LDA predicts that In₂Ga₆TeSe₇ in P3m1 (strained +5.4% in shear between [11̄00] and [0001]) has a calculated smallest direct gap of 0.209 eV.

r2SCAN+D3(BJ) predicts that AlB₇N₈ in P6̄m2 (under 1 GPa pressure) has a change in volume of -2.856 %.

r2SCAN+D3(BJ)-ATM predicts that B1 ZnO (+1% biaxial strain parallel to (001)) has a volume of 9.7 Å³/atom. Measurements on unstrained ZnO (P63mc) find a volume of 11.80 Å³/atom (diffraction).

PW91 gives NbW₃ intermetallic in Cmmm (-1.5% biaxial strain parallel to (001)) a density of states within about 0.2 eV of the Fermi level of 0.426 states/eV per atom, an energy relative to the unstrained cell of 10.74 meV/atom and a mean in-plane stress, positive in tension of -7.298 GPa.

r2SCAN0 predicts that MnBi₂Te₄ (manganese bismuth telluride) in R3̄m has a largest spin moment on one atom of 4.534 μB. Experiment gives it an ordered moment of 4.04 μB (for Mn, 10 K, neutron powder diffraction).

GGA-PBEsol predicts that InAlN2 in P3m1 (-1.5% uniaxial strain along [0001]) has a lattice constant a of 3.318 Å, a lattice constant c of 5.360 Å, a density of 5.519 g/cm³, a mean distance to the nearest neighbour of 1.946 Å, a shortest distance from In to its first shell of neighbours of 2.085 Å and a longest distance from In to its first shell of neighbours of 2.159 Å.

GGA-PBEsol gives Na₂CdSe₂ (sodium cadmium selenide) in Ibam (at the lattice parameters of Na₂ZnSe₂) a hole mass (harmonic mean over directions) of 0.430 m_e.

MACE-MPA-0 (machine-learned potential) gives Fe2PI in R-3m (remark: without LO-TO splitting) a highest zone-center phonon frequency of 304 cm-1.

r²SCAN predicts that a nanosheet of WMoTe₄ (tungsten molybdenum telluride) (isotropic in-plane strain of +2%) has a hole mass (harmonic mean over directions) of 0.456 m_e, an energy relative to the unstrained cell of 9.460 meV/atom and a mean in-plane stress, positive in tension of 2.053 N/m.

MS2 gives GaAlP₂ (gallium aluminum phosphide) in P3m1 (under 2 GPa pressure) (remark: without LO-TO splitting) a highest zone-center phonon frequency of 462 cm-1.

HSE predicts that WS₃ (tungsten sulfide) in P4̄2₁m (under 2 GPa pressure) has a calculated band gap of 0.95 eV.

HSE predicts that SiGeC₂ in P6̄m2 (-0.75% biaxial strain parallel to (101̄0)) has a calculated smallest direct gap of 2.140 eV.

GGA-PBEsol gives AgLiTa₂S₆ (silver lithium tantalum sulfide) in Cmmm (under 6 GPa pressure) a density of states within about 0.2 eV of the Fermi level of 0.191 states/eV per atom.

r²SCAN gives Sr3AsBi in Pm-3m (at 3 GPa) a calculated band gap of 0.37 eV.

PBE+U predicts that Li₂VNbO₆ (lithium vanadium niobium oxide) in R3̄ (remark: doubtful) has a mean electron effective mass of 0.60 m_e.

GGA-PBE predicts that TaV₂CN₂ in Amm2 has a formation energy of -0.81 eV/atom.

PBE+D3 predicts that SbAl₂NP₂ in I4̄m2 has a volume of 18.4 Å³/atom.

HSE predicts that Sr₃ZrIrO₇ (strontium zirconium iridium oxide) in I4mm has a net magnetic moment of 0.08 μB/atom.

GGA-PBE gives TaW₃S₈ (tantalum tungsten sulfide) in Cm (+2% biaxial strain parallel to (100)) (remark: doubtful) a density of states within about 0.4 eV of the Fermi level of 0.214 states/eV per atom.

GGA-PBEsol predicts that Cd₂SSe in P3m1 (+0.75% biaxial strain parallel to (0001)) (remark: without LO-TO splitting) has a highest zone-center phonon frequency of 259 cm-1.

GGA-PBEsol gives orthorhombic InS a lattice constant a of 4.387 Å, a lattice constant b of 10.67 Å, a lattice constant c of 3.949 Å, a density of 5.276 g/cm³, a mean distance to the nearest neighbour of 2.516 Å and a shortest distance from In to its first shell of neighbours of 2.516 Å. Experiment gives InS (Pnnm) a = 4.443, b = 10.642, c = 3.94 Å (diffraction, on the paper's own axes) and a density of 5.18 g/cm³.

GGA-PBEsol gives Hg₄SSeTe₂ in P3m1 a formation energy of -0.17 eV/atom.

rVV10 gives 4H-PbI₂ a lattice constant a of 4.606 Å, a lattice constant c of 13.98 Å, a density of 5.960 g/cm³ and a mean distance to the nearest neighbour of 3.279 Å. Experimentally, it has a = 4.557, c = 13.958 Å (Cd(OH)Cl type (C27)). Experimentally, PbI2 (2H, P-3m1) has a density of 6.16 g/cm³.

rev-vdW-DF2 gives olivine-type LiCoPO₄ a volume of 9.8 Å³/atom. Measurements on it find a volume of 10.11 Å³/atom (300 K, diffraction).

vdW-DF-cx predicts that TaHfSi2 in P21/m (remark: doubtful: it includes the strain energy of another functional's geometry) has a formation energy of -0.64 eV/atom.

GGA-PBE gives orthorhombic PtSi (+1% biaxial strain parallel to (001)) a volume of 15.5 Å³/atom. In experiments on unstrained PtSi (Pnma), the volume is 14.79 Å³/atom (diffraction).

GGA-PBEsol predicts that CuPbF6 in P-1 has a net magnetic moment of 0.12 μB/atom.

LDA gives PdPtCo₂O₄ (palladium platinum cobalt oxide) in C2/m (+2% biaxial strain parallel to (010)) (remark: doubtful) an energy relative to the unstrained cell of 12.66 meV/atom.

GFN1-xTB (tight binding) gives a nanosheet of MoSe₂ (molybdenum selenide) (+0.5% in-plane uniaxial strain perpendicular to the shortest lattice vector) a calculated smallest direct gap of 1.282 eV.

GGA-PBE predicts that BaCaTi₂O₆ (barium calcium titanium oxide) in Fm3̄m has a mean electron effective mass of 0.55 m_e.

PBE+rVV10L predicts that SnZrWSe6 in P3m1 (at 4 GPa) has a density of states within about 0.2 eV of the Fermi level of 0.242 states/eV per atom.

GGA-PBE predicts that tetragonal TlInTe2 in I4/mcm (+3% shear strain between [100] and [001]) has a mean electron effective mass of 0.17 m_e.